- Cr2TiO5 [#15]: HSE theoretical band gap 3.26 eV
- LiMg6RhBe8Si16P32 [#1]: r²SCAN theoretical band gap 0.29 eV
- AgCd2GaS4 [#121]: an optimally tuned hybrid with spin-orbit coupling theoretical band gap 2.56 eV [measured: AgCd2GaS4 (orthorhombic): optical gap = 2.15 eV (300 K, n-type)]
- Cu2In2Se3S [#5]: r²SCAN theoretical band gap 0.14 eV [measured: CuInSe1.5S0.5 (alloy, I-42d): band gap = 1.1 eV (film, 295 K, optical transmission)]